Calculated properties

At the r²SCAN level, the Ti-Ag-Al compound TiAgAl2 (P4/mmm) shows a B0 of 119 GPa. According to GGA-PBEsol, rutile GeO2 (P42/mnm) (at 3 GPa) has a B0 of 245 GPa. When GeO2 (P42/mnm) at ambient pressure is measured, the bulk modulus is 247 GPa (powder, diamond-anvil X-ray diffraction).